First-principles data

When PdAuIn2 (space group P4/mmm) (at 10 GPa) is calculated with HSE06 hybrid DFT, the cell volume per atom is 17.3 Å³ per atom.
When rhombohedral AlGaO6Zn3 (space group R3m) is calculated with r2SCAN meta-GGA, the average electron effective mass is 0.26 m₀.
We ran r2SCAN meta-GGA on rhombohedral AlO4ScZn (space group R3m) and found that its average electron effective mass is 0.43 m₀.
We ran HSE06 hybrid DFT on monoclinic Mg4N6NbTa (space group C2) and found that its enthalpy of formation is -1.14 eV atom⁻¹.
When MgGeO3 (R-3) is measured, the highest zone-centre phonon is 722 cm⁻¹ (powder, Raman and infrared spectroscopy). When perovskite MgGeO3 (space group Pnma) is calculated with MACE-MPA-0 (machine-learned potential) (remark: without LO-TO splitting), the ω_max(Γ) is 708 1/cm.
When trigonal CdI6RhTl (space group P312) is calculated with SCAN, the computed band-gap energy is 1.43 eV.
We ran HSE06 hybrid DFT on BaLa2Au (space group P4mm) and found that its lowest ω_opt(Γ) (< 0 if imaginary) is 44.05 1/cm.
We ran HSE06 hybrid DFT on tetragonal NaOSbSr2 (space group P4/mmm) and found that its computed band-gap energy is 1.03 eV.